First-principles data

Within DFT-r2SCAN, Ga₂Ta (P4/mmm, no. 123) is found to have a volume of 20.3 Å3/atom.
bixbyite In2O3 (Ia-3) (-1.2% biaxial strain in the (001) plane) was studied in DFT-HSE06, where its theoretical lowest direct band-gap energy E_dir equals 2.667 eV. In the lab, unstrained In2O3 (cubic bixbyite, Ia-3) shows a band gap of 2.7 eV (single crystal, photoemission).